1. ordered GaAs0.5Sb0.5 [P1], cadmium atom occupying a gallium lattice site (site 4 of 4), 1 of 16 replaced: PBEsol ΔE_sub 0.82 eV
2. CuNiLaSi2(100) surface [I-4m2], 6.1 Å thick: PET-MAD-S 1.6 (machine-learned potential) γ_surf 1.47 J/m²
3. PbGe2F6(010) surface [C2/m], 10.4 Å thick: r2SCAN IP 6.22 eV
4. BiAg2SbO2S2 [Imma]: HSE06+D3 calculated Eg 1.17 eV
5. hexagonal cadmium(II) telluride, vanadium atom occupying a cadmium lattice site, 1 of 18 replaced: RS-DDH (remark: doubtful) calculated max. energy gap near EF 0.936 eV, calculated gap between the highest occupied and lowest unoccupied levels 0.936 eV; vs experiment: CdTe (P63mc): band gap 1.47 eV (film, UV-Vis absorption)
6. Pd4TiZrHfAs4 [P1], neutral arsenic vacancy (next to 4 Pd, 2 Ti and 2 Zr), supercell size: 33 atoms: HSE06 calculated gap between the highest occupied and lowest unoccupied levels 0.000 eV
7. Sc3InO2 [Pmmn]: AM05 D(E) averaged from about 0.4 eV below to about 0.4 eV above EF 0.394 states/eV per atom
8. Mg2Cd2ZnTe5 [Cm], Se substituting for Te (site 1 of 5), 1 in 15: PET-OMat-S (machine-learned potential) ΔE_sub -0.57 eV
9. Sn2ZnRh4Fe [P4/mmm]: MACE-MPA-0 (machine-learned potential) mean atomic volume 15.4 Å³ per atom
10. CaZnSi [P63/mmc], (11-20) surface, 10.4 Å film: MS-B86bl (remark: doubtful: it includes the strain energy of another functional's geometry) γ_surf 1.10 J/m²
11. Al8Cr [I4/mmm]: r²SCAN+SOC D(E) averaged from about 0.2 eV below to about 0.2 eV above EF 0.472 states/eV per atom, largest atomic spin magnetic moment 3.114 μB, maximum magnitude of the site-projected orbital moment 0.011 μB
12. ordered Nb2W2.5Mo0.5 [P4/mmm]: LAK D(E) averaged from about 0.4 eV below to about 0.4 eV above EF 0.605 states/eV per atom
13. ordered GaTe0.5S0.5, silicon atom occupying a gallium lattice site (next to 1 Ga, 1 S and 2 Te) in a sheet, 1 of 16 replaced: SOGGA (remark: doubtful: it includes the strain energy of another functional's geometry) ΔE_sub 1.20 eV
14. sodium aurate [P21/m], neutral gold vacancy, 32-atom cell, chemical potentials of the pure elements: MACE-MPA-0 (machine-learned potential) E_form 2.49 eV
15. Au5Ag6Sn [Immm], (001) surface, 18.4 Å film: PBEsol (remark: doubtful) D(E) averaged from about 0.2 eV below to about 0.2 eV above EF 0.309 states/eV per atom
16. ZnRh2B [P21/m], neutral boron vacancy, supercell size: 32 atoms: PBEsol D(E) averaged from about 0.4 eV below to about 0.4 eV above EF 0.484 states/eV per atom